compound & space group & system & lab value & method & result \\
\hline
Zn$_{6}$VTi & Fm$\bar{3}$m & double counting: fixed, bands: r2scan, kelvin: 600 & - & r2SCAN+DMFT at 600 K with a fixed double counting, paramagnetic & E$_{g}$ (DMFT, paramagnetic) 0.0 eV; DMFT mass enhancement 1.47; electronic specific heat coefficient γ per formula unit from dynamical mean-field theory 20.3 mJ/(mol K²); maximum single-axis long-lived local moment of the paramagnetic phase from DMFT 0.59 μ_B; maximum instantaneous local moment along a single axis (DMFT) 2.14 μ_B \\
NiPd5Te & P4/mmm & j: 0.1, double counting: fixed, bands: r2scan, kelvin: 600 & - & r2SCAN+DMFT at 600 K with J = 0.1 eV and a fixed double counting, paramagnetic & E$_{g}$ (DMFT, paramagnetic) 0.0 eV; maximum single-axis long-lived local moment of the paramagnetic phase from DMFT 0.80 μ_B; maximum instantaneous local moment along a single axis (DMFT) 1.01 μ_B \\
hexagonal SnFe$_{3}$ & - & double counting: fixed, bands: pbesol, kelvin: 600 & - & PBEsol+DMFT at 600 K with a fixed double counting, paramagnetic & E$_{g}$ (DMFT, paramagnetic) 0.0 eV; DMFT mass enhancement 5.05; electronic specific heat coefficient γ per formula unit from dynamical mean-field theory 180.0 mJ/(mol K²); maximum single-axis long-lived local moment of the paramagnetic phase from DMFT 1.87 μ_B; maximum instantaneous local moment along a single axis (DMFT) 2.37 μ_B \\
FeMnZr & Cmcm & double counting: fixed, kelvin: 600 & - & PBEsol+DMFT at 600 K with a fixed double counting, paramagnetic & E$_{g}$ (DMFT, paramagnetic) 0.0 eV; DMFT mass enhancement 2.50; electronic specific heat coefficient γ per formula unit from dynamical mean-field theory 37.4 mJ/(mol K²); long-time local moment from DMFT 1.60 μ_B; instantaneous on-site magnetic moment m$_{inst}$ (DMFT) 2.57 μ_B \\
AuCo$_{2}$Ti$_{6}$C$_{6}$ & Cmme & double counting: fixed, bands: pbesol, kelvin: 600 & - & PBEsol+DMFT at 600 K with a fixed double counting, paramagnetic & E$_{g}$ (DMFT, paramagnetic) 0.0 eV; DMFT mass enhancement 1.94; electronic specific heat coefficient γ per formula unit from dynamical mean-field theory 42.8 mJ/(mol K²); maximum single-axis long-lived local moment of the paramagnetic phase from DMFT 0.78 μ_B; maximum instantaneous local moment along a single axis (DMFT) 1.59 μ_B \\
FeNb$_{2}$ & I4/mmm & double counting: fixed, bands: pbesol, kelvin: 600 & - & PBEsol+DMFT at 600 K with a fixed double counting, paramagnetic & E$_{g}$ (DMFT, paramagnetic) 0.0 eV; DMFT mass enhancement 1.89; electronic specific heat coefficient γ per formula unit from dynamical mean-field theory 15.4 mJ/(mol K²); maximum single-axis long-lived local moment of the paramagnetic phase from DMFT 0.83 μ_B; maximum instantaneous local moment along a single axis (DMFT) 1.93 μ_B \\
cubic V$_{4}$GaS$_{8}$ & - & double counting: fixed, bands: pbesol, kelvin: 600 & V4GaS8 (cubic lacunar spinel, F-43m): band gap = 0.26 eV (single crystal, 300 K, infrared reflectivity) & PBEsol+DMFT at 600 K with a fixed double counting, paramagnetic & E$_{g}$ (DMFT, paramagnetic) 0.0 eV; DMFT mass enhancement 1.64; electronic specific heat coefficient γ per formula unit from dynamical mean-field theory 32.2 mJ/(mol K²); maximum single-axis long-lived local moment of the paramagnetic phase from DMFT 0.53 μ_B; maximum instantaneous local moment along a single axis (DMFT) 1.88 μ_B \\
In$_{4}$Pd$_{3}$MnTi$_{8}$ & P4/mmm & double counting: fixed, bands: pbesol, kelvin: 600 & - & PBEsol+DMFT at 600 K with a fixed double counting, paramagnetic & E$_{g}$ (DMFT, paramagnetic) 0.0 eV; DMFT mass enhancement 1.33; electronic specific heat coefficient γ per formula unit from dynamical mean-field theory 62.7 mJ/(mol K²); long-time local moment from DMFT 0.33 μ_B; instantaneous on-site magnetic moment m$_{inst}$ (DMFT) 2.03 μ_B \\
RhFe$_{2}$ & Pmma & - & - & r2SCAN+DMFT at 600 K with a fixed double counting, paramagnetic & E$_{g}$ (DMFT, paramagnetic) 0.0 eV; maximum instantaneous local moment along a single axis (DMFT) 2.81 μ_B; maximum single-axis long-lived local moment of the paramagnetic phase from DMFT 2.59 μ_B \\
NiMn$_{3}$Si$_{4}$ & P2$_{1}$ & double counting: fixed, bands: r2scan, kelvin: 600 & - & r2SCAN+DMFT at 600 K with a fixed double counting, paramagnetic & E$_{g}$ (DMFT, paramagnetic) 0.0 eV \\
Pd$_{14}$FeTi$_{5}$ & P4/m & double counting: fixed, bands: pbesol, kelvin: 600 & - & PBEsol+DMFT at 600 K with a fixed double counting, paramagnetic & E$_{g}$ (DMFT, paramagnetic) 0.0 eV; DMFT mass enhancement 2.40; electronic specific heat coefficient γ per formula unit from dynamical mean-field theory 76.7 mJ/(mol K²); maximum single-axis long-lived local moment of the paramagnetic phase from DMFT 1.67 μ_B; maximum instantaneous local moment along a single axis (DMFT) 2.30 μ_B \\
InPdCoSc & P4/nmm & j: 0.44, double counting: fixed, bands: pbesol, kelvin: 300 & - & PBEsol+DMFT at 300 K with J = 0.44 eV and a fixed double counting, paramagnetic & E$_{g}$ (DMFT, paramagnetic) 0.0 eV; DMFT mass enhancement 1.57; electronic specific heat coefficient γ per formula unit from dynamical mean-field theory 16.7 mJ/(mol K²); maximum single-axis long-lived local moment of the paramagnetic phase from DMFT 0.28 μ_B; maximum instantaneous local moment along a single axis (DMFT) 1.37 μ_B \\
HfTiN & Cmmm & - & - & PBEsol+DMFT at 600 K with a fixed double counting, paramagnetic & E$_{g}$ (DMFT, paramagnetic) 0.0 eV; DMFT mass enhancement 1.10; electronic specific heat coefficient γ per formula unit from dynamical mean-field theory 3.7 mJ/(mol K²); maximum instantaneous local moment along a single axis (DMFT) 1.56 μ_B; maximum single-axis long-lived local moment of the paramagnetic phase from DMFT 0.08 μ_B \\
Mn$_{2}$CrNb$_{3}$Si$_{3}$ & Amm2 & double counting: fixed, bands: r2scan, kelvin: 600 & - & r2SCAN+DMFT at 600 K with a fixed double counting, paramagnetic & E$_{g}$ (DMFT, paramagnetic) 0.0 eV; maximum single-axis long-lived local moment of the paramagnetic phase from DMFT 1.00 μ_B; maximum instantaneous local moment along a single axis (DMFT) 2.19 μ_B \\
VNbSrKO$_{6}$ & Fddd & double counting: following, bands: pbesol, kelvin: 600 & - & PBEsol+DMFT at 600 K, paramagnetic & E$_{g}$ (DMFT, paramagnetic) 0.0 eV; DMFT mass enhancement 1.81; electronic specific heat coefficient γ per formula unit from dynamical mean-field theory 11.3 mJ/(mol K²); maximum single-axis long-lived local moment of the paramagnetic phase from DMFT 0.58 μ_B; maximum instantaneous local moment along a single axis (DMFT) 1.58 μ_B \\
Rh$_{4}$VNb$_{2}$LiSb$_{3}$Te & P$\bar{4}$2m & double counting: fixed, bands: pbesol, kelvin: 600 & - & PBEsol+DMFT at 600 K with a fixed double counting, paramagnetic & E$_{g}$ (DMFT, paramagnetic) 0.0 eV; DMFT mass enhancement 2.37; electronic specific heat coefficient γ per formula unit from dynamical mean-field theory 31.8 mJ/(mol K²); maximum single-axis long-lived local moment of the paramagnetic phase from DMFT 1.25 μ_B; maximum instantaneous local moment along a single axis (DMFT) 2.22 μ_B \\
CrTiGe & I4/mmm & - & - & PBEsol+DMFT at 600 K with a fixed double counting, paramagnetic & E$_{g}$ (DMFT, paramagnetic) 0.0 eV; DMFT mass enhancement 1.70; electronic specific heat coefficient γ per formula unit from dynamical mean-field theory 14.5 mJ/(mol K²); instantaneous on-site magnetic moment m$_{inst}$ (DMFT) 2.22 μ_B; long-time local moment from DMFT 0.90 μ_B \\
Ti$_{6}$N & P$\bar{3}$1c & double counting: fixed, bands: r2scan, kelvin: 600 & - & r2SCAN+DMFT at 600 K with a fixed double counting, paramagnetic & E$_{g}$ (DMFT, paramagnetic) 0.0 eV; DMFT mass enhancement 1.16; electronic specific heat coefficient γ per formula unit from dynamical mean-field theory 14.1 mJ/(mol K²); maximum single-axis long-lived local moment of the paramagnetic phase from DMFT 0.08 μ_B; maximum instantaneous local moment along a single axis (DMFT) 1.60 μ_B \\
Fe7Co8Sn & Pm-3m & double counting: fixed, bands: r2scan, kelvin: 600 & - & r2SCAN+DMFT at 600 K with a fixed double counting, paramagnetic & E$_{g}$ (DMFT, paramagnetic) 0.0 eV; maximum single-axis long-lived local moment of the paramagnetic phase from DMFT 2.48 μ_B; maximum instantaneous local moment along a single axis (DMFT) 2.71 μ_B \\
FeMnB & C2/m & double counting: fixed, kelvin: 600 & - & r2SCAN+DMFT at 600 K with a fixed double counting, paramagnetic & E$_{g}$ (DMFT, paramagnetic) 0.0 eV \\
InPd$_{11}$Ni$_{2}$Te$_{4}$ & P4/mmm & double counting: fixed, bands: pbesol, kelvin: 600 & - & PBEsol+DMFT at 600 K with a fixed double counting, paramagnetic & E$_{g}$ (DMFT, paramagnetic) 0.0 eV; DMFT mass enhancement 1.61; electronic specific heat coefficient γ per formula unit from dynamical mean-field theory 28.6 mJ/(mol K²); maximum single-axis long-lived local moment of the paramagnetic phase from DMFT 0.52 μ_B; maximum instantaneous local moment along a single axis (DMFT) 1.05 μ_B \\
CoNiGe & P63/mmc & double counting: fixed, kelvin: 600 & - & r2SCAN+DMFT at 600 K with a fixed double counting, paramagnetic & E$_{g}$ (DMFT, paramagnetic) 0.0 eV \\
V$_{4}$Nb$_{4}$Sr$_{5}$Na$_{3}$O$_{24}$ & C2 & double counting: fixed, bands: pbesol, kelvin: 600 & - & PBEsol+DMFT at 600 K with a fixed double counting, paramagnetic & E$_{g}$ (DMFT, paramagnetic) 0.0 eV; DMFT mass enhancement 3.52; electronic specific heat coefficient γ per formula unit from dynamical mean-field theory 257.8 mJ/(mol K²); maximum single-axis long-lived local moment of the paramagnetic phase from DMFT 1.06 μ_B; maximum instantaneous local moment along a single axis (DMFT) 1.72 μ_B \\
Rh$_{2}$Co$_{3}$Fe$_{3}$ & Amm2 & double counting: fixed, kelvin: 600 & - & r2SCAN+DMFT at 600 K with a fixed double counting, paramagnetic & E$_{g}$ (DMFT, paramagnetic) 0.0 eV; maximum single-axis long-lived local moment of the paramagnetic phase from DMFT 2.50 μ_B; maximum instantaneous local moment along a single axis (DMFT) 2.73 μ_B \\
NiNa$_{2}$N & P$\bar{3}$m1 & double counting: fixed, bands: r2scan, kelvin: 600 & - & r2SCAN+DMFT at 600 K with a fixed double counting, paramagnetic & E$_{g}$ (DMFT, paramagnetic) 0.0 eV; DMFT mass enhancement 1.38; electronic specific heat coefficient γ per formula unit from dynamical mean-field theory 3.6 mJ/(mol K²); maximum single-axis long-lived local moment of the paramagnetic phase from DMFT 0.12 μ_B; maximum instantaneous local moment along a single axis (DMFT) 1.07 μ_B \\
Fe$_{2}$YCAs & Cmcm & double counting: fixed, bands: pbesol, kelvin: 600 & - & PBEsol+DMFT at 600 K with a fixed double counting, paramagnetic & E$_{g}$ (DMFT, paramagnetic) 0.0 eV; DMFT mass enhancement 1.70; electronic specific heat coefficient γ per formula unit from dynamical mean-field theory 14.0 mJ/(mol K²); maximum single-axis long-lived local moment of the paramagnetic phase from DMFT 0.54 μ_B; maximum instantaneous local moment along a single axis (DMFT) 1.86 μ_B \\
Rh$_{3}$V$_{5}$ & P$\bar{4}$m2 & double counting: fixed, bands: r2scan, kelvin: 600 & - & r2SCAN+DMFT at 600 K with a fixed double counting, paramagnetic & E$_{g}$ (DMFT, paramagnetic) 0.0 eV; DMFT mass enhancement 1.26; electronic specific heat coefficient γ per formula unit from dynamical mean-field theory 32.9 mJ/(mol K²); maximum single-axis long-lived local moment of the paramagnetic phase from DMFT 0.24 μ_B; maximum instantaneous local moment along a single axis (DMFT) 1.85 μ_B \\
Ni$_{2}$CoMnSi$_{2}$ & P$\bar{3}$m1 & double counting: fixed, kelvin: 600 & - & r2SCAN+DMFT at 600 K with a fixed double counting, paramagnetic & E$_{g}$ (DMFT, paramagnetic) 0.0 eV; maximum instantaneous local moment along a single axis (DMFT) 3.24 μ_B \\
Co$_{4}$Fe$_{3}$B$_{3}$ & P6$_{3}$mc & double counting: fixed, bands: r2scan, kelvin: 600 & - & r2SCAN+DMFT at 600 K with a fixed double counting, paramagnetic & E$_{g}$ (DMFT, paramagnetic) 0.0 eV; maximum single-axis long-lived local moment of the paramagnetic phase from DMFT 1.11 μ_B; maximum instantaneous local moment along a single axis (DMFT) 2.05 μ_B \\
Al$_{5}$CoFe$_{2}$ & P4/mmm & double counting: fixed, bands: pbesol, kelvin: 600 & - & PBEsol+DMFT at 600 K with a fixed double counting, paramagnetic & E$_{g}$ (DMFT, paramagnetic) 0.0 eV; DMFT mass enhancement 1.57; electronic specific heat coefficient γ per formula unit from dynamical mean-field theory 15.4 mJ/(mol K²); maximum single-axis long-lived local moment of the paramagnetic phase from DMFT 0.34 μ_B; maximum instantaneous local moment along a single axis (DMFT) 1.61 μ_B \\
Sn$_{4}$Mn$_{8}$Nb$_{3}$Ta & Pm$\bar{3}$m & double counting: fixed, bands: r2scan, kelvin: 600 & - & r2SCAN+DMFT at 600 K with a fixed double counting, paramagnetic & E$_{g}$ (DMFT, paramagnetic) 0.0 eV; maximum single-axis long-lived local moment of the paramagnetic phase from DMFT 0.53 μ_B; maximum instantaneous local moment along a single axis (DMFT) 1.93 μ_B \\
Y6Ni2Ag & Immm & - & - & r2SCAN+DMFT at 600 K with a fixed double counting, paramagnetic & E$_{g}$ (DMFT, paramagnetic) 0.0 eV; DMFT mass enhancement 1.02; electronic specific heat coefficient γ per formula unit from dynamical mean-field theory 23.2 mJ/(mol K²); maximum instantaneous local moment along a single axis (DMFT) 0.98 μ_B; maximum single-axis long-lived local moment of the paramagnetic phase from DMFT 0.04 μ_B \\